DFT results

[DFT (r2SCAN)] wurtzite zinc sulfide in P6_3mc: V/N = 19.6 Å^3/atom [expt.: volume 19.81 Å³/atom (diffraction)]
[DFT (r2SCAN)] barium molybdenum oxide (BaMo2O6) in P-31m: V/N = 15.3 Å^3/atom